First-principles data

Compound & Symmetry & Functional & Remark & Result & experiment \\
\hline
tetragonal lead(II) tungstate & - & r2SCAN & without LO-TO splitting & highest-frequency Γ mode without LO–TO splitting 918 cm⁻¹ & highest zone-centre phonon = 906 cm⁻¹ (scheelite, 300 K, Raman scattering) \\
Sr2Cu2CdTiS6 & P2_1/c & r2SCAN & - & formation energy from the elements -1.38 eV/atom & - \\
Sc6Os6Ga17 & Fm-3m & r2SCAN & - & ρ 8.96 g/cm3; energy above the convex hull of competing phases 23 meV/atom; cohesive energy of the solid 4.67 eV/atom; DOS(E_F) 0.36 per eV per atom & - \\
Li2ZnGeSe2S2 & Pmn2_1 & r2SCAN+rVV10 & - & modulus of rigidity 18 GPa; Young's modulus E 46 GPa & - \\
BaLa2W6Si6C3 & P4/mmm & r2SCAN, for its lowest face & - & surface energy γ 0.99 J/m2; work function Φ 1.52 eV & - \\
Sc2V4O9 & P-3c1 & HSE06 & - & largest atom-resolved magnetic moment 1.54 μ_B; magnetization 0.00 T; energy change from FM to the most stable non-FM ordering -7 meV per magnetic atom & - \\
Li2TlCa4InO8 & Cmmm & r2SCAN+rVV10 & - & ρ 5.10 g/cm3; energy above the convex hull of competing phases 27 meV/atom; cohesive energy of the solid 4.94 eV/atom & - \\
ScHfN & R3m & r2SCAN & - & formation energy from the elements -1.43 eV/atom & - \\